DFT results

VCu2 (Cmme)
functional: r²SCAN
modulus of rigidity (G): 43 GPa
Young modulus: 120 GPa

VS2Cl2 (P-1, triclinic)
functional: r2SCAN+D4
modulus of rigidity (G): 16 GPa
Young modulus: 39 GPa

Zr4MnCu (P4/mcc, tetragonal)
functional: r²SCAN
largest atom-resolved magnetic moment: 3.07 μB
net magnetization: 0.00 T
abs(P(EF)): 0.00 %
energy by which FM order is favored over the best competing order: -116 meV per magnetic atom

In15SnO24 (R-3, rhombohedral)
functional: r²SCAN
B0: 166 GPa

YTiNi (P4/nmm, tetragonal), F_i center
functional: r²SCAN
binding energy Eb of one inserted F atom: 4.50 eV
effective volume of one added fluorine atom: 7.2 Å3
change in total magnetization of the cell upon insertion of one F atom: 0.00 μB

Na2HfCl6 (R-3, rhombohedral)
functional: evGW0 from r2SCAN
evGW0 direct band gap: 7.78 eV

Lu3NiRh2 (P4/mmm)
functional: r²SCAN
D_calc: 11.99 g/cm^3
ΔE vs. competing phases: 20 meV atom⁻¹
cohesive energy: 5.56 eV atom⁻¹
N(EF): 0.45 per eV per atom

SnVO4 (Cmmm, orthorhombic)
functional: r²SCAN
magnetic moment: 0.17 μB/atom

pyrochlore La2Hf2O7 (Fd-3m, cubic)
functional: PBE0
magnetic moment: 0.00 μB/atom

ErTiSi (P4/nmm, tetragonal)
functional: r²SCAN
remark: 4f moments left out
largest atom-resolved magnetic moment: 0.67 μB
net magnetization: 0.09 T
abs(P(EF)): 29 %
energy by which FM order is favored over the best competing order: 27 meV per magnetic atom
observed: ordered moment = 8.4 μB (for Er, give or take 0.5, at 2 K, by neutron diffraction, on a powder)

wurtzite MgS, spin-restricted
functional: HSE06+D3
computed Eg (direct): 4.72 eV
D_calc: 2.14 g/cm^3
observed: MgS (cubic, Fm-3m): density = 2.68 g/cm³ (298 K)

AgBiO2 (P21/m), (001) surface
functional: r²SCAN
ionisation energy: 5.04 eV

ZnBeGe2N4 (I-4, tetragonal)
functional: a search for surface states (r2SCAN)
remark: may differ on a face or cut of like energy
computed band gap narrowing due to unoccupied surface states: 0.44 eV
computed energy by which filled surface states extend into the bandgap: 0.29 eV
computed energy range of the band gap covered by surface states: 0.73 eV

ZrCl (R-3m)
functional: r2SCAN+D4
D_calc: 4.57 g/cm^3
ΔE vs. competing phases: -60 meV atom⁻¹
N(EF): 0.22 per eV per atom

Zr23IrN12 (Pmm2, orthorhombic)
functional: a learned potential, harmonic, on a structure that the potential relaxed and DFT didn't
lowest zone-center optical phonon frequency (MLIP, imaginary shown as negative): 31 cm^-1
ML-potential frequency of the top Gamma-point phonon excluding the LO shift: 566 cm^-1
minimum phonon frequency over cell-doubling q-points with a machine-learned interatomic potential (negative values denote imaginary frequencies): 28 cm^-1
imaginary soft-mode frequency from an ML potential (most negative value, 0 if none): 0 cm^-1
phonon ω_max (MLIP): 566 cm^-1
average vibrational frequency calculated with a machine-learned force field: 289 cm^-1

La36W5TeO72 (P-1, triclinic)
functional: HSE06
computed band gap Eg: 4.60 eV

Ta5N6 (P6_3/mcm, hexagonal)
functional: r²SCAN
H adsorption energy (r2SCAN): -1.15 eV

SrBiO2(NO3) (Cmcm, orthorhombic)
functional: r²SCAN
B0: 47 GPa

Ba2ZnAs2 (Ibam)
functional: HSE06
computed Eg (direct): 1.33 eV
computed band gap including spin-orbit coupling: 1.11 eV

Zr2NbGe2 (P4/mbm, tetragonal)
functional: r²SCAN
D_calc: 7.55 g/cm^3
ΔE vs. competing phases: 17 meV atom⁻¹
cohesive energy: 5.95 eV atom⁻¹
N(EF): 0.38 per eV per atom

double perovskite Sr2ZnMoO6 (I4/m, tetragonal)
functional: HSE06
HSE06 conduction-band complexity factor: 2.5
HSE06 conduction-band effective mass in the light-mass direction: 1.28 m0
effective mass m* of electrons along the axis of largest mass from the HSE06 hybrid functional: 2.31 m0
minimum vertical separation between the two lowest conduction bands near the CBM (HSE06): 0.49 eV
assured electron complexity factor (HSE06): 2.5
assured electron DOS mass mde calculated with the HSE06 hybrid functional: 3.31 m0

ordered MgSn0.5Ge0.5N2 (Pc, monoclinic)
functional: HSE06
computed Eg (direct): 3.10 eV
computed band gap including spin-orbit coupling: 3.10 eV
D_calc: 4.82 g/cm^3
ΔE vs. competing phases: 6 meV atom⁻¹

Pd6Au5As (P4mm)
functional: r²SCAN
B0: 162 GPa

ordered Hf0.5Zr0.5N (R-3m, rhombohedral)
functional: LDA
ΔEf: -2.13 eV atom⁻¹

CaOsO3 (Pnma)
functional: r²SCAN
B0: 199 GPa

NbPdB (Cmcm, orthorhombic)
functional: r2SCAN+rVV10
D_calc: 9.39 g/cm^3
ΔE vs. competing phases: 1 meV atom⁻¹
cohesive energy: 6.50 eV atom⁻¹
N(EF): 0.43 per eV per atom

Pr3Ni (Pnma)
functional: r²SCAN
modulus of rigidity (G): 14 GPa
Young modulus: 37 GPa

koechlinite (Bi2MoO6)
functional: HSE06
computed band gap Eg: 3.21 eV
observed: band gap = 2.7 eV (direct, approximate)

Y2Ni4Ga3 (Cmce, orthorhombic), (130) slab, spin-restricted
functional: r²SCAN
vacuum work function: 3.76 eV

In3Se4 (R-3m, rhombohedral)
functional: optB86b-vdW
volume: 29.3 Å³ per atom

SrNiSn4 (Cmcm, orthorhombic)
functional: r²SCAN
magnetic moment: 0.00 μB/atom

NpIn3 (Pm-3m, cubic)
functional: r²SCAN
magnetic moment: 0.00 μB/atom